Computed values

compound	symmetry	case	theory	remark	result	lab value
CsLi2Br3	P-4m2	-	DFT-r2SCAN	-	cell volume per atom 30.0 A^3/atom	-
ScHfRuPt	F-43m	-	DFT-HSE06	without LO-TO splitting	top zone-centre optical mode 245 cm^-1	-
Sr2SeTe	R3m	-	DFT-PBEsol	without LO-TO splitting	top zone-centre optical mode 164 cm^-1	-
beta-Mg2Si	-	+3% biaxial (110) strain at constant perpendicular cell length	PBEsol+D3(BJ)	-	calculated E_gap 0.00 eV	unstrained Mg2Si (Fm-3m): band gap 0.77 eV (extrapolated to 0 K)